First-principles data

Q: What does r²SCAN+rVV10 give for Ho3AsSeS (P3m1, trigonal)?
A: The modulus of rigidity is 56 GPa and the Young's modulus is 141 GPa.

Task: estimate the DFT (r2SCAN) result for CsK3O (P-3m1, trigonal).
Answer: modulus of rigidity 2 GPa and Young's modulus 4 GPa

Q: What does r²SCAN+rVV10 give for RbTlCdSe3 (Cc)?
A: The modulus of rigidity is 10 GPa and the Young's modulus is 26 GPa.

Task: estimate the r²SCAN+D4 result for Cd2Te3I2Br2 (P21/m, monoclinic).
Answer: modulus of rigidity 9 GPa and Young's modulus 23 GPa

Task: estimate the DFT (r2SCAN) result for ZrSn3O8 (Pmn21, orthorhombic).
Answer: modulus of rigidity 98 GPa and Young's modulus 255 GPa

Task: estimate the r²SCAN+rVV10 result for Rh2Sn3S3 (R-3, rhombohedral).
Answer: modulus of rigidity 60 GPa and Young's modulus 152 GPa

Task: estimate the r²SCAN+rVV10 result for Ca2TiNbO6 (P21/c, monoclinic).
Answer: modulus of rigidity 99 GPa and Young's modulus 252 GPa

Q: What does r²SCAN+U give for Cu2Ti2SnO8 (C2/m, monoclinic)?
A: The modulus of rigidity is 57 GPa and the Young's modulus is 146 GPa.

Q: What does DFT (r2SCAN) give for monoclinic NiP2 (C2/c)?
A: The modulus of rigidity is 76 GPa and the Young's modulus is 188 GPa.

Task: estimate the DFT (r2SCAN) result for CsMg6Al5Te14 (P1, triclinic).
Answer: modulus of rigidity 13 GPa and Young's modulus 34 GPa

Task: estimate the DFT (r2SCAN) result for CuZnAuSiTe4 (I-4).
Answer: modulus of rigidity 25 GPa and Young's modulus 65 GPa

Task: estimate the r²SCAN+rVV10 result for Ru2HfSi (Fm-3m, cubic).
Answer: modulus of rigidity 126 GPa and Young's modulus 323 GPa

Q: What does DFT (r2SCAN) give for A15 Nb3Al (Pm-3n)?
A: The modulus of rigidity is 32 GPa and the Young's modulus is 90 GPa.

Task: estimate the r²SCAN+rVV10 result for HgAsP3 (P3m1, trigonal).
Answer: modulus of rigidity 18 GPa and Young's modulus 46 GPa

Task: estimate the DFT (r2SCAN) result for BaZn3Ga (I4mm, tetragonal).
Answer: modulus of rigidity 25 GPa and Young's modulus 65 GPa

Task: estimate the DFT (r2SCAN) result for Pa2PbC (P4/nmm, tetragonal).
Answer: modulus of rigidity 28 GPa and Young's modulus 75 GPa

Task: estimate the DFT (r2SCAN) result for CaTiTa3V2Co2Ru4Sb7 (R3m).
Answer: modulus of rigidity 59 GPa and Young's modulus 153 GPa

Task: estimate the r²SCAN+rVV10 result for MgAl2SnS5 (P-3m1, trigonal).
Answer: modulus of rigidity 19 GPa and Young's modulus 49 GPa

Task: estimate the DFT (PBEsol) result for Sn2AsSe (R-3m, rhombohedral).
Answer: modulus of rigidity 19 GPa and Young's modulus 51 GPa

Task: estimate the r²SCAN+rVV10 result for MoTeSe (P63mc, hexagonal).
Answer: modulus of rigidity 33 GPa and Young's modulus 80 GPa

Task: estimate the DFT (r2SCAN) result for CsRb2GaOS2 (P21/c, monoclinic).
Answer: modulus of rigidity 11 GPa and Young's modulus 27 GPa

Task: estimate the DFT (r2SCAN) result for AlNbO3 (Pca21, orthorhombic).
Answer: modulus of rigidity 77.6 GPa and Young's modulus 201 GPa

Q: What does DFT (r2SCAN) give for Ga3AlP4 (P-43m, cubic)?
A: The modulus of rigidity is 56 GPa and the Young's modulus is 139 GPa.

Q: What does r²SCAN+U give for Sr2TiVO6 (I4/mmm, tetragonal)?
A: The modulus of rigidity is 104 GPa and the Young's modulus is 263 GPa.

Task: estimate the DFT (r2SCAN) result for Rb4CaP (P-3m1).
Answer: modulus of rigidity 2 GPa and Young's modulus 5 GPa

Task: estimate the r²SCAN+rVV10 result for Mg2ZnAs2 (I41/acd, tetragonal).
Answer: modulus of rigidity 29 GPa and Young's modulus 76 GPa

Task: estimate the r²SCAN+rVV10 result for Ag3Ge2Si3P6 (I-43m).
Answer: modulus of rigidity 45 GPa and Young's modulus 115 GPa

Q: What does r²SCAN+U give for Fe5NbO10 (P-1, triclinic)?
A: The modulus of rigidity is 82 GPa and the Young's modulus is 215 GPa.

Q: What does r²SCAN+rVV10 give for RbRhS2 (R-3m, rhombohedral)?
A: The modulus of rigidity is 41 GPa and the Young's modulus is 104 GPa.

Q: What does r²SCAN+rVV10 give for InAsS4 (I-4, tetragonal)?
A: The modulus of rigidity is 12 GPa and the Young's modulus is 31 GPa.

Task: estimate the DFT (r2SCAN) result for IrGaSi6 (R-3m).
Answer: modulus of rigidity 55 GPa and Young's modulus 141 GPa

Task: estimate the r²SCAN+U result for epsilon-Fe2O3.
Answer: modulus of rigidity 66 GPa and Young's modulus 176 GPa
When Fe2O3 (R-3c) is measured, the Young's modulus is 228 GPa (298 K). When Fe2O3 (hematite, R-3c) is measured, the shear modulus is 91 GPa (298 K).